DFT results

Ge2Te3 (C2/c), temperature: 300, grain: 20; Boltzmann equation in r2SCAN+rVV10 (remark: relaxed again to a volume 11% smaller than its try's); mean lattice thermal conductivity at 300 K by the Boltzmann equation in r2SCAN: 0.59 W/(m K); lattice thermal conductivity in its worst direction at 300 K by the Boltzmann equation in r2SCAN: 0.39 W/(m K); ratio of the best direction's lattice thermal conductivity to the worst's at 300 K by the Boltzmann equation in r2SCAN: 1.74; mean width of the phonons, as a share of their frequency, at 300 K by the Boltzmann equation in r2SCAN: 2.16 %; share of the lattice thermal conductivity that is tunnelling between modes at 300 K by the Boltzmann equation in r2SCAN: 15.32 %; mean lattice thermal conductivity in r2SCAN at 300 K in grains of 20 nm: 0.415 W/(m K)
AgCuCdSiSe4 (I-4), temperature: 300; Boltzmann equation in r2SCAN; mean lattice thermal conductivity at 300 K by the Boltzmann equation in r2SCAN: 1.12 W/(m K); lattice thermal conductivity in its worst direction at 300 K by the Boltzmann equation in r2SCAN: 1.10 W/(m K); ratio of the best direction's lattice thermal conductivity to the worst's at 300 K by the Boltzmann equation in r2SCAN: 1.02; mean width of the phonons, as a share of their frequency, at 300 K by the Boltzmann equation in r2SCAN: 4.36 %; share of the lattice thermal conductivity that is tunnelling between modes at 300 K by the Boltzmann equation in r2SCAN: 10.43 %
ZrSnO4 (P2/c), temperature: 300; Boltzmann equation in r2SCAN; mean lattice thermal conductivity at 300 K by the Boltzmann equation in r2SCAN: 12.47 W/(m K); lattice thermal conductivity in its worst direction at 300 K by the Boltzmann equation in r2SCAN: 10.37 W/(m K); ratio of the best direction's lattice thermal conductivity to the worst's at 300 K by the Boltzmann equation in r2SCAN: 1.35; mean width of the phonons, as a share of their frequency, in r2SCAN at 300 K: 1.3 %; share of the lattice thermal conductivity that is tunnelling between modes at 300 K by the Boltzmann equation in r2SCAN: 3.06 %
CaLa2Se4 (Fd-3m), temperature: 300, grain: 50; Boltzmann equation in r2SCAN+rVV10; mean lattice thermal conductivity at 300 K by the Boltzmann equation in r2SCAN: 2.92 W/(m K); lattice thermal conductivity in its worst direction at 300 K by the Boltzmann equation in r2SCAN: 2.92 W/(m K); ratio of the best direction's lattice thermal conductivity to the worst's at 300 K by the Boltzmann equation in r2SCAN: 1.00; mean width of the phonons, as a share of their frequency, at 300 K by the Boltzmann equation in r2SCAN: 1.40 %; share of the lattice thermal conductivity that is tunnelling between modes at 300 K by the Boltzmann equation in r2SCAN: 8.06 %; mean lattice thermal conductivity in r2SCAN with dispersion forces at 300 K in grains of 50 nm: 1.6 W/(m K)
Mg2CdTe3 (Imm2), temperature: 300; Boltzmann equation in r2SCAN+rVV10; mean lattice thermal conductivity at 300 K by the Boltzmann equation in r2SCAN: 5.39 W/(m K); lattice thermal conductivity in r2SCAN with dispersion forces at 300 K in the worst direction: 5.00 W/(m K); ratio of the lattice thermal conductivity in r2SCAN with dispersion forces at 300 K in the best direction to that in the worst: 1.23; mean width of the phonons, as a share of their frequency, in r2SCAN with dispersion forces at 300 K: 1.2 %; share of the lattice thermal conductivity that is tunnelling between modes at 300 K by the Boltzmann equation in r2SCAN: 1.00 %
PbTi2O6 (Pbcn), temperature: 300, grain: 20; Boltzmann equation in r2SCAN; mean lattice thermal conductivity at 300 K by the Boltzmann equation in r2SCAN: 3.95 W/(m K); lattice thermal conductivity in its worst direction at 300 K by the Boltzmann equation in r2SCAN: 3.08 W/(m K); ratio of the best direction's lattice thermal conductivity to the worst's at 300 K by the Boltzmann equation in r2SCAN: 1.47; mean width of the phonons, as a share of their frequency, at 300 K by the Boltzmann equation in r2SCAN: 2.74 %; share of the lattice thermal conductivity that is tunnelling between modes at 300 K by the Boltzmann equation in r2SCAN: 18.71 %; mean lattice thermal conductivity in r2SCAN at 300 K in grains of 20 nm: 2.1 W/(m K)
chalcopyrite AgInSe2 (I-42d), temperature: 300; Boltzmann equation in r2SCAN; mean lattice thermal conductivity at 300 K by the Boltzmann equation in r2SCAN: 0.83 W/(m K); lattice thermal conductivity in its worst direction at 300 K by the Boltzmann equation in r2SCAN: 0.82 W/(m K); ratio of the best direction's lattice thermal conductivity to the worst's at 300 K by the Boltzmann equation in r2SCAN: 1.02; mean width of the phonons, as a share of their frequency, at 300 K by the Boltzmann equation in r2SCAN: 6.37 %; share of the lattice thermal conductivity that is tunnelling between modes at 300 K by the Boltzmann equation in r2SCAN: 13.37 %; vs experiment: thermal conductivity = 0.99 W/(m K) (polycrystal, 300 K)
PbSb2Te4 (R-3m), temperature: 300; Boltzmann equation in r2SCAN+rVV10; mean lattice thermal conductivity at 300 K by the Boltzmann equation in r2SCAN: 1.06 W/(m K); lattice thermal conductivity in its worst direction at 300 K by the Boltzmann equation in r2SCAN: 0.56 W/(m K); ratio of the best direction's lattice thermal conductivity to the worst's at 300 K by the Boltzmann equation in r2SCAN: 2.35; mean width of the phonons, as a share of their frequency, at 300 K by the Boltzmann equation in r2SCAN: 3.90 %; share of the lattice thermal conductivity that is tunnelling between modes at 300 K by the Boltzmann equation in r2SCAN: 18.00 %
MgCdSeS (Pca2_1), temperature: 300; Boltzmann equation in r2SCAN; mean lattice thermal conductivity at 300 K by the Boltzmann equation in r2SCAN: 4.89 W/(m K); lattice thermal conductivity in r2SCAN at 300 K in the worst direction: 4.31 W/(m K); ratio of the best direction's lattice thermal conductivity to the worst's at 300 K by the Boltzmann equation in r2SCAN: 1.37; mean width of the phonons, as a share of their frequency, at 300 K by the Boltzmann equation in r2SCAN: 1.36 %; share of the lattice thermal conductivity that is tunnelling between modes at 300 K by the Boltzmann equation in r2SCAN: 2.61 %
orthorhombic CrVO4 (Cmcm), temperature: 300; Boltzmann equation in r2SCAN (remark: without scattering by spins); mean lattice thermal conductivity at 300 K by the Boltzmann equation in r2SCAN: 27.62 W/(m K); lattice thermal conductivity in r2SCAN at 300 K in the worst direction: 26.09 W/(m K); ratio of the lattice thermal conductivity in r2SCAN at 300 K in the best direction to that in the worst: 1.1
CuGaSnS4 (Imma), temperature: 300; Boltzmann equation in r2SCAN+rVV10; mean lattice thermal conductivity at 300 K by the Boltzmann equation in r2SCAN: 5.40 W/(m K); lattice thermal conductivity in its worst direction at 300 K by the Boltzmann equation in r2SCAN: 5.03 W/(m K); ratio of the best direction's lattice thermal conductivity to the worst's at 300 K by the Boltzmann equation in r2SCAN: 1.14; mean width of the phonons, as a share of their frequency, in r2SCAN with dispersion forces at 300 K: 2.8 %
Ca3FeRhO6 (R-3c), temperature: 300; Boltzmann equation in r2SCAN (remark: without scattering by spins); mean lattice thermal conductivity at 300 K by the Boltzmann equation in r2SCAN: 4.01 W/(m K); lattice thermal conductivity in its worst direction at 300 K by the Boltzmann equation in r2SCAN: 3.25 W/(m K); ratio of the best direction's lattice thermal conductivity to the worst's at 300 K by the Boltzmann equation in r2SCAN: 1.70